PET-MAD-S 1.6 (machine-learned potential) gives Si5C3Ge2 (Imm2) a G$_{H}$ of 97.38 GPa, an aggregate Young's modulus Y (VRH) of 237.3 GPa, an isotropic Poisson ratio (VRH) of 0.218, a polycrystalline P-wave velocity of 8.303 km/s, a S-wave velocity of the polycrystalline material of 4.984 km/s and an elastic Debye temperature θ$_{D}$ of 687.2 K.
PET-MAD-S 1.6 (machine-learned potential) gives ordered AlSb$_{0.25}$P$_{0.75}$ (P-43m, cubic) a formation energy per atom of -0.55 eV atom⁻¹.
GGA-PBEsol gives HfZrO4 (P-4m2) (+1.2% uniaxial strain along [001]) a V/N of 11.0 Å3/atom.
Tersoff (force field) gives ordered Ge$_{0.75}$Si$_{0.25}$ (P-4m2, tetragonal) (uniaxial strain ε = -1.5% along [100]) (remark: without LO-TO splitting) an ω$_{max}$(Γ) of 436 cm-1.
MACE-MPA-0 (machine-learned potential) predicts that CuAu-ordered InGaSb2 (P-4m2) (+1.8% shear strain between [100] and [001]) has a strain energy per atom of 0.973 meV/atom and a σ$_{shear}$ of 0.527 GPa.
GGA-PBEsol gives CaCoNiP$_{2}$ (I-4m2, tetragonal) (uniaxial strain ε = +1.2% along [001]) a mean ε$_{trans}$ of -0.295 %.
DFT-LDA gives ordered Cd$_{0.5}$Zn$_{0.5}$Se$_{0.5}$Te$_{0.5}$ (Pmm2, orthorhombic) (biaxial ε$_{∥}$ = +1%, (001) plane) a V/N of 26.9 Å3/atom.
PBE+D3(BJ) gives Ba2LaCu3O7 (Pmmm) (+3% uniaxial strain along [001]) (remark: doubtful) a density of electronic states g(E) within roughly 0.4 eV on either side of the Fermi level of 0.343 states/eV per atom.
GGA-PBEsol predicts that an isolated sheet of BiAsSe$_{2}$Te (remark: doubtful) has an ionisation energy of 5.77 eV.
GGA-PBE gives LiZnC$_{12}$ (P6/mmm, hexagonal) (keeping the LiMgC$_{12}$ lattice) a density of electronic states g(E) within roughly 0.4 eV on either side of the Fermi level of 0.179 states/eV per atom, an elastic stiffness coefficient c$_{11}$ of 832.8 GPa, an elastic stiffness coefficient c$_{12}$ of 105.8 GPa, an elastic stiffness coefficient c$_{13}$ of 75.64 GPa, an elastic stiffness coefficient c$_{33}$ of -12.86 GPa and an elastic stiffness coefficient c$_{44}$ of 25.60 GPa.
GGA-PBE predicts that B$_{12}$PbSn (P4/mmm, tetragonal) (pressure: 3 GPa) has a lattice constant a of 4.184 Å, a c lattice constant of 8.369 Å, a D$_{calc}$ of 5.163 g/cm^3, a mean NN distance of 1.891 Å, a shortest bond length from B to its first coordination sphere of 1.686 Å and a longest center-to-vertex distance in the B coordination polyhedron of 1.764 Å.
GFN1-xTB (tight binding) predicts that WMoS4 (P-3m1) (remark: doubtful: it relaxed to a cell whose proportions differ from the given one's by over 8%) has a computed energy gap of 0.71 eV. In experiments on WMoS4 (alloy, P63/mmc), the band gap is 1.4 eV (photoluminescence at ambient conditions).